Calculated properties

formula & space group & lab value & functional & remark & result \\
\hline
Tl2MgSnS4 & I-42m & - & HSE06 & - & calculated direct band gap 1.45 eV \\
lead(II) iodide & R-3m & volume 41.84 Å³/atom (diffraction) & PBE & - & average volume per atom 49.6 A^3/atom \\
Gd3Rh2IrSn3 & P-62m & - & r²SCAN & - & formation enthalpy -0.89 eV per atom \\
WZ indium(III) phosphide & - & - & r2SCAN+rVV10 & - & total magnetic moment per atom 0.00 μB/atom \\
Co2O(PO4) & I41/amd & - & r2SCAN+U & - & total magnetic moment per atom 0.00 μB/atom \\
Sc3Cu4Si4 & Immm & - & r²SCAN & - & average volume per atom 14.9 A^3/atom \\
Li2OsO3 & C2/m & - & r²SCAN & - & theoretical density 7.84 g cm⁻³; energy of cohesion 4.94 eV per atom \\
MnPt3O6 & Cmmm & - & r2SCAN+U & - & theoretical density 10.69 g cm⁻³; decomposition energy (negative if stable) -25 meV atom⁻¹ \\
Cu3MnO5 & P-1 & - & r²SCAN & - & average volume per atom 10.2 A^3/atom \\
Zr2Ti2As3 & I213 & - & r²SCAN & the magnetic order is undecided & maximum local magnetic moment 0.15 μB; net magnetization 0.03 T; modulus of the electron spin polarization P(E_F) 20 %; E(lowest non-FM order) − E(FM) 0.0 meV per magnetic atom \\
MnCr2Se4 & Fd-3m & - & HSE06 & - & average volume per atom 21.8 A^3/atom \\
Rh2IrPtAl4 & P4/mmm & - & r²SCAN & - & average volume per atom 13.6 A^3/atom \\